Computed values

[HSE06] In2Te (P-3m1, No. 164) (remark: doubtful: it includes the strain energy of another functional's geometry): ΔHf = -0.24 eV/atom [experiment: In2Te (orthorhombic, Pnnm): formation enthalpy = -79.9 kJ/mol (298 K)]
[HSE12] LiPtF6 (R-3, No. 148): calculated energy gap = 0.00 eV
[r2SCAN] trigonal BaSi2 (P-3m1, No. 164): average volume per atom = 25.5 Å3/atom [experiment: volume = 25.20 Å³/atom (diffraction)]
[PBEsol] ScNbMn2 (P4/mmm, No. 123): N(E) within ~0.2 eV of EF = 1.063 states/eV per atom, Fermi velocity averaged over the Fermi surface = 2.997 10⁵ m/s, near-EF spin polarization = -65.17 %, Hill shear modulus = 55.68 GPa, VRH Young's modulus = 148.6 GPa, C11 = 280.9 GPa
[GLLB-SC] Ca4TeSeF4 (Cmmm, No. 65), +3% biaxial strain in the (001) plane, other dimensions held: calculated energy gap = 3.96 eV
[LDA] KErTe2 (R-3m): net magnetization = 0.70 μ_B/atom
[PBEsol] BaTaO3 (Pm-3m, No. 221): bulk modulus B0 = 197 GPa
[PBEsol] PtZnSi (P4/nmm, No. 129): ρ × λ parallel to the c axis = 12.83 10⁻¹⁶ Ω m²